DFT results

C8H4N2 (P21/c); r2SCAN+D3(BJ); cell volume per atom 11.0 Å³ per atom; vs experiment: volume = 11.77 Å³/atom (293 K, diffraction)
Ba2TiSnO6 (Fm-3m), -1.5% biaxial strain in the (001) plane; PBEsol; cell volume per atom 13.0 Å³ per atom
ZrRhGa (P-6m2, No. 187); OFR2; cell volume per atom 16.5 Å³ per atom
Cd2GeSiAs4 (P1, No. 1); PET-OMat-S (machine-learned potential); cell volume per atom 26.1 Å³ per atom
In2Ga2BAs5 (Cm, No. 8), -1% axial strain in the [100] direction; r²SCAN; cell volume per atom 22.6 Å³ per atom
Fe6CoSi (P4/mmm, No. 123), +1% (110) biaxial strain; SevenNet-0 (machine-learned potential); cell volume per atom 11.3 Å³ per atom
Sr2Au10AlGa (P-4m2, No. 115), -1% axial strain in the [001] direction; PBEsol; cell volume per atom 19.1 Å³ per atom
CaV2O6 (C2/m); LDA; cell volume per atom 11.6 Å³ per atom